Computed values

Within r2SCAN+rVV10, the neutral Nb vacancy (V_Nb) in NbPdTe₅ in Cmcm is found to have a change in total cell magnetization due to one vacancy of 0.00 μB.
Within HSE06, CaMgSiS₄ in Pnma is found to have a calculated direct band gap of 4.33 eV.
Within r2SCAN+rVV10, CuMg₁₂Zn₃Te₁₆ in I4̄3m is found to have a cell volume per atom of 31.9 A^3/atom.
a (100)-oriented MnFe₂Si₃ surface in Cmmm was studied in r2SCAN, where its surface formation energy equals 1.61 J/m2.
Be49C17N10 in Cm was studied in HSE06, where its calculated direct band gap equals 2.91 eV.
Y₃Ag₂In in P3̄m1 was studied in r2SCAN, where its enthalpy of formation equals -0.43 eV/atom.
La3Ta2N6 in I4/mmm was studied in r2SCAN, where its cell volume per atom equals 15.2 A^3/atom. Experimentally, it has a volume of 15.38 Å³/atom (293 K, diffraction).
Cs₂TlYI₆ in P2₁/c was studied in r2SCAN+rVV10, where its K0 equals 13 GPa.
a (213)-oriented BaWS₄ surface in I4₁/acd was studied in r2SCAN+rVV10, where its surface formation energy equals 0.30 J/m2.
MnCoRhSb in P4/nmm was studied in r2SCAN, where its magnetic moment per atom equals 1.50 Bohr magnetons per atom. In experiments on MnCoRhSb (alloy, F-43m), the saturation moment per atom is 1.375 μB (5 K, SQUID magnetometry).
Within r2SCAN, ordered Sn₀.₅Ge₀.₅F₃ in R3̄ is found to have an enthalpy of formation of -2.45 eV/atom.
a (101̄1)-oriented Hf₄ReMnIr₂ surface in R3̄m (no spin) was studied in r2SCAN, where its workfunction equals 3.57 eV.
Fe₄Ni₁₅Ge in Cm was studied in r2SCAN, where its site magnetic moment (max.) equals 3.19 μB, its net magnetization equals 1.19 T, its magnitude of the spin polarisation P at the Fermi energy equals 54 % and its magnetic energy difference ΔE = E_other − EFM (lowest-energy other order) equals 8 meV per magnetic atom.
H₄Si₂C₂OF₂ in Imm2 was studied in r2SCAN+rVV10, where its enthalpy of formation equals -1.36 eV/atom.
Within r2SCAN, a neutral N vacancy in TiB4O2N4 in P-1 (N-rich) is found to have an energy of formation of 6.77 eV.
Within r2SCAN+rVV10, AgAl₅Te₂Se₆ in P2 is found to have a cell volume per atom of 26.0 A^3/atom.